Simulation summary

B3LYP run on antifluorite Na2Se finished: formation enthalpy = -1.31 eV atom⁻¹ [expt.: formation enthalpy = -342 kJ/mol (298 K, thermochemical tables)]
revPBE+D3 run on rock-salt VN in Fm-3m, cubic finished: C33 = 713 GPa, C44 = 128 GPa, C66 = 128 GPa [expt.: VN (Fm-3m): C44 = 133 GPa (film, line-focus acoustic microscopy)]
HSE06 with spin-orbit coupling run on LaVO4 in P21/c, monoclinic, structure relaxed at the r²SCAN level finished: calculated band gap = 5.15 eV [expt.: optical gap = 3.4 eV (roughly, from a Tauc plot that assumes an indirect gap, at room temperature, by diffuse reflectance, on a polycrystal)]
PBE0 run on C14 ScMn2 in P63/mmc, hexagonal finished: formation enthalpy = -0.01 eV atom⁻¹
HSEsol run on 3R-CuInO2 finished: mean atomic volume = 13.3 Å³/atom [expt.: volume = 13.60 Å³/atom (diffraction)]
PBE+U run on skutterudite CoSb3 finished: aggregate shear modulus = 57.1 GPa, polycrystalline Young's modulus E = 139 GPa, effective isotropic Poisson ratio = 0.221, C11 = 179 GPa, C12 = 35.4 GPa, C13 = 35.4 GPa [expt.: shear modulus = 60 GPa (skutterudite, 298 K, 99% dense), Young's modulus = 148 GPa (skutterudite, 298 K, 99% dense), Poisson's ratio = 0.23 (skutterudite, 298 K, 99% dense)]
AM05 run on BaMn2Sb2 in I4/mmm finished: mean atomic volume = 25.4 Å³/atom
optB86b-vdW run on rhombohedral TiF3 in R-3c, rhombohedral finished: cell parameter a = 5.437 angstrom, cell length c = 13.620 angstrom [expt.: a = 5.426, c = 13.634 Å (VF3 type)]
r2SCAN0 run on PbVO2(SeO3)F in Pbca, orthorhombic finished: formation enthalpy = -1.84 eV atom⁻¹
PBEsol run on Cd12Ge17B8O58 in P-4, tetragonal finished: mean atomic volume = 11.1 Å³/atom [expt.: volume = 11.02 Å³/atom (293 K, diffraction)]
vdW-DF-cx run on blythite (Mn5Si3O12) finished: cell parameter a = 11.786 angstrom [expt.: a = 11.85 Å (diffraction)]
HISS run on rock-salt SrO in Fm-3m, cubic, structure relaxed at the r²SCAN level finished: calculated band gap = 5.56 eV [expt.: band gap = 5.7 eV]